Simulation summary

tetragonal Hf3 Rh2 Zr1 in No. 123 was studied in DFT (r2SCAN), where its formation enthalpy equals -0.6 eV per atom. Within DFT (PBEsol), karrooite (magnesium dititanate) in No. 63 is found to have a formation enthalpy of -3.1 eV per atom. When it is measured, the formation enthalpy is -2509 kJ/mol (298 K, NIST-JANAF thermochemical tables). Within PET-MAD-S 1.6+D3(BJ) (machine-learned potential), monoclinic Mo5 S6 Se4 in No. 8 is found to have a formation enthalpy of -0.9 eV per atom. Within DFT (r2SCAN), Ba8As4SeS in F-43m is found to have a formation enthalpy of -1.6 eV per atom. Within MACE-MPA-0 (machine-learned potential), Nb2WGe2 in P4/mbm is found to have a formation enthalpy of -0.2 eV per atom. Within SevenNet-0 (machine-learned potential), VCu2 in P6/mmm is found to have a formation enthalpy of 0.1 eV per atom. Within PET-MAD-S 1.6 (machine-learned potential), Cs2KRbAs6 in Fmm2 is found to have a formation enthalpy of -0.6 eV per atom. Within DFT (PBEsol), trigonal Al2 Ba3 O9 Sn1 in No. 164 is found to have a formation enthalpy of -2.5 eV per atom.